| Compound | Symmetry | System | lab value | Theory | Remark | Result |
|---|---|---|---|---|---|---|
| GaBi (gallium bismuthide) | Pm-3m, No. 221 | - | - | DFT (PBEsol) | - | calculated band gap 0.00 eV |
| Ge5Si | P3m1 | - | - | MACE-MPA-0 (machine-learned potential) | - | atomic volume 22.8 Å^3/atom |
| Cs2O | R-3m | +3% shear strain between [0001] and [1-100] | - | DFT (PBE) | doubtful | harmonic average of the effective mass of holes over crystal directions 3.535 m_e |
| Ga3AlAs3P | Pm, No. 6 | - | - | DFT (PBEsol) | - | ΔEf -0.36 eV/atom |
| SbGaN2 | P3m1 | - | - | rSCAN | doubtful: the gap is so narrow that the bands may be inverted | harmonic average of the effective mass of holes over crystal directions 1.026 m_e |
| CaCo4O8 | R-3m, No. 166 | uniaxial strain ∥ [0001]: +1% | - | DFT (PBE) | - | highest spin moment of any atom 0.424 Bohr magnetons |
| Y2Sc5GaN8 | P4/mmm, No. 123 | - | - | r2SCAN meta-GGA | - | atomic volume 12.1 Å^3/atom |
| InGa5As6 | P3m1, No. 156 | uniaxial strain ∥ [0001]: -3% | - | DFT (PBEsol) | - | atomic volume 23.1 Å^3/atom |
| Cd2HfGeO6 | R3, No. 146 | at a pressure of 4 GPa | - | DFT (PBEsol) | doubtful | c 13.46 Å |
| Mo3SnTe8 | - | atomically thin sheet | - | r2SCAN meta-GGA | doubtful: it includes the strain energy of another functional's geometry | ΔEf -0.13 eV/atom |
| cubic perovskite cesium tin chloride | - | - | - | PET-OMat-S (machine-learned potential) | - | G_Hill 9.29 GPa; VRH Young's modulus 24.45 GPa; C11 48.02 GPa; C12 9.14 GPa; C44 5.38 GPa; Hill-averaged Poisson ratio 0.316 |
| Ni | Im-3m | - | Ni (Fm-3m): ordered moment = 0.6 μB (for Ni, reduced to saturation at 0 K) | r²SCAN+rVV10 | - | near-Fermi-level density of states (DOS, window half-width ≈ 0.2 eV) 1.109 states/eV per atom; mean Fermi velocity ⟨vF⟩ 3.862 10⁵ m/s; spin polarisation near the Fermi level -71.90 %; highest spin moment of any atom 0.676 Bohr magnetons |